Simulation summary

- α-Ga4GeO8 (C2/m), S replacing O (next to 2 Ga and 1 Ge), S doping level: 6.25%: DD-RSH-CAM computed largest Eg near the Fermi energy 4.584 eV, computed energy gap between occupied and unoccupied states 4.584 eV
- ilmenite-type MgGeO3 (R-3): CAM-B3LYP computed largest Eg near the Fermi energy 9.124 eV, computed energy gap between occupied and unoccupied states 9.124 eV; vs expt.: MgGeO3 (Pbca): optical gap = 5.68 eV (polycrystal, 295 K, diffuse reflectance)
- KHgC2N2I (Cmcm): DD-RSH-CAM computed largest Eg near the Fermi energy 5.040 eV, computed energy gap between occupied and unoccupied states 5.040 eV
- MoF5 (C2/c), neutral Ar at an interstitial site, cell size N_atoms = 36: DFT (LDA) computed largest Eg near the Fermi energy 2.704 eV, computed energy gap between occupied and unoccupied states 0.000 eV